At the HSEsol level, Te3SeO8 [C2] shows a volume of 14.2 Å³/atom. As measured, Te3SeO8 (P-1) has a volume of 14.64 Å³/atom (diffraction).
At the r2SCAN+SOC level, AlIrLi2O4 [No. 10] shows a calculated band gap of 1.86 eV.
At the HSE06 level, ordered Ba0.25Sr0.75Si0.25Ge0.75 [No. 25] shows a volume of 29.6 Å³/atom.
According to LDA, Al4NiPb [No. 123] has a density of states within about 0.2 eV of the Fermi level of 0.384 states/eV per atom.
At the r2SCAN level, Ni2ScZr [No. 123] shows a density of 6.529 g/cm³, a mean distance to the nearest neighbour of 2.735 Å, a lattice constant a of 3.193 Å, a lattice constant c of 6.325 Å and a mean distance from the Ni site to its 8 nearest neighbours of 2.757 Å.
At the optB86b-vdW level, CTiW [No. 109] shows a density of states within about 0.4 eV of the Fermi level of 0.434 states/eV per atom.
According to r2SCAN+SOC, AlCHf2 [No. 166] has a formation energy of -0.76 eV/atom.
At the PBEsol level, BrCs6H4I [No. 12] shows a static dielectric constant of 8.4.
According to HSE06, ordered Cd0.25Zn0.75S0.25Se0.75 [No. 156] has a lattice constant a of 4.046 Å, a lattice constant c of 13.38 Å, a density of 5.055 g/cm³ and a mean distance to the nearest neighbour of 2.450 Å.
At the PBEsol level, CaCl2I2Rb2 [No. 139] ((001) plane strained biaxially by +1%) shows a static dielectric constant of 8.6.
According to B3LYP, LiPbPtY [No. 216] has a calculated smallest direct gap of 1.167 eV.
At the optB88-vdW level, AuNaPbTe2 [No. 13] shows a hole mass (harmonic mean over directions) of 0.503 m_e.